Calculated properties

Formula  Space group  Method  Bulk modulus [GPa]  measured
LuScO3  P63cm  r2SCAN meta-GGA  168  -
ZrGe2O6  P-31m  r²SCAN+rVV10  240  -
monoclinic TiMoS3  P21/m, no. 11  r2SCAN meta-GGA  95  -
monoclinic Na2BiO3  C2/c, no. 15  r2SCAN meta-GGA  79  -
cubic Zr4Cu2O  Fd-3m, no. 227  r2SCAN meta-GGA  144  -
HfTaAlC  P-6m2  DFT-LDA  184  -
monoclinic Ba2PtIn3  Cm, no. 8  r2SCAN meta-GGA  38  -
orthorhombic SrAu2GeSe4  I222, no. 23  r²SCAN+rVV10  33  -
A15 Mo3Ge  Pm-3n, no. 223  r2SCAN meta-GGA  253  -
MnCo  P4/mmm  r2SCAN meta-GGA  148  -
orthorhombic FeCo14Ga  Cmmm, no. 65  r2SCAN meta-GGA  199  -
orthorhombic La3Cu3Zn  Cmcm, no. 63  r2SCAN meta-GGA  60  -
orthorhombic Hf3SnN  Cmcm, no. 63  r2SCAN meta-GGA  155  -
tetragonal Y5AgTe4  I4/m, no. 87  r²SCAN+rVV10  64  -
cubic Ti2MoCu  Fm-3m, no. 225  r2SCAN meta-GGA  166  -
orthorhombic Ba4Co3O10  Cmce, no. 64  r2SCAN meta-GGA  108  -
tetragonal hafnium titanate  P-421m, no. 113  r2SCAN meta-GGA  225  HfTiO4 (columbite-type (alpha-PbO2), disordered cations, Pbcn): bulk modulus = 147 GPa (ceramic, 300 K, high-pressure x-ray diffraction)
monoclinic La2OSe2  P21/c, no. 14  r2SCAN meta-GGA  73  -
tetragonal Ti7Al24Sb  P4/mmm, no. 123  r2SCAN meta-GGA  108  -
orthorhombic Pd4GaSi  Pmc21, no. 26  r2SCAN meta-GGA  165  -
HfTi6Sn4  P63/mmc  r2SCAN meta-GGA  106  -
monoclinic Ba2Hf3O8  C2/m, no. 12  r2SCAN meta-GGA  112  -
Ag8Cu8Hg7CoGe8S32  I-4  r2SCAN meta-GGA  69  -
orthorhombic Sc3OsC4  Immm, no. 71  DFT (PBEsol)  206  -
diopside (calcium magnesium disilicate)  C2/c, no. 15  r²SCAN+rVV10  121  bulk modulus = 116.4 GPa (ultrasonic interferometry)
orthorhombic ZrCuCd  Cmcm, no. 63  r2SCAN meta-GGA  96  -
Th2Cu2In  P4/mbm  r2SCAN meta-GGA  90  -
monoclinic CaMn5I12  C2/m, no. 12  r²SCAN+U+rVV10  18  -
tenorite (copper monoxide)  -  r²SCAN+U  112  -
hexagonal Nb3VS6  P6322, no. 182  r2SCAN meta-GGA  98  -
MgGa2GeN4  I-42m  r²SCAN+rVV10  184  -
K2WSe4  Pnma  r²SCAN+rVV10  19  -